First-principles data

Formula	Symmetry	measured	Functional	Volume per atom [Å³ per atom]
K<sub>2</sub>HgCl<sub>2</sub>F<sub>2</sub>	No. 55	-	DFT (r2SCAN)	22.6
PuPtH<sub>6</sub>	No. 166	-	DFT (r2SCAN)	9.4
ScAl<sub>2</sub>B<sub>28</sub>	No. 1	-	DFT (r2SCAN)	7.9
Ce(OH)<sub>2</sub>F	No. 11	-	r²SCAN+U	11.2
Rb<sub>5</sub>OBrCl<sub>2</sub>	No. 71	-	r²SCAN+rVV10	34.4
La<sub>3</sub>BiO<sub>4</sub>Cl<sub>4</sub>	No. 38	-	DFT (r2SCAN)	19.5
Fe<sub>2</sub>NiPdN	No. 123	-	DFT (r2SCAN)	11.2
FrAu<sub>3</sub>	No. 12	-	DFT (r2SCAN)	32.0
Ta5GaSn2	I4/mcm	-	DFT (r2SCAN)	18.1
Ag3CeBr2Cl6	C2/m, #12	-	r²SCAN+rVV10	25.8
Na3Cu4S4	Pbam	volume = 17.96 Å³/atom (diffraction)	DFT (r2SCAN)	17.6
Rb<sub>2</sub>PdSb<sub>2</sub>	No. 63	-	r²SCAN+rVV10	34.7
MnGeON	No. 129	-	r²SCAN+rVV10	13.6
C8H18Cl3FeN2O6	C2	volume = 9.97 Å³/atom (293 K, diffraction)	r²SCAN+U+rVV10	9.4
Ba5Ag2P	C2/c	-	DFT (r2SCAN)	44.1
Yb<sub>3</sub>B<sub>5</sub>O<sub>12</sub>	No. 53	-	DFT (r2SCAN)	9.1
C6H8Cl4N4Pt	C2/c	volume = 12.89 Å³/atom (120 K, diffraction)	r²SCAN+rVV10	12.6
AcB<sub>3</sub>O<sub>6</sub>	No. 72	-	DFT (r2SCAN)	11.5
CsNpSF2	Cmcm	-	DFT (r2SCAN)	25.1
Na<sub>2</sub>PuZrTe<sub>4</sub>	No. 10	-	r²SCAN+rVV10	30.1
CaPdO(AsO<sub>4</sub>)	No. 2	-	DFT (r2SCAN)	12.6
CsNaPtBi<sub>2</sub>	No. 63	-	r²SCAN+rVV10	32.9
Y<sub>2</sub>PS	No. 123	-	DFT (r2SCAN)	22.0
Cr<sub>3</sub>GeC<sub>2</sub>	No. 194	-	DFT (r2SCAN)	10.9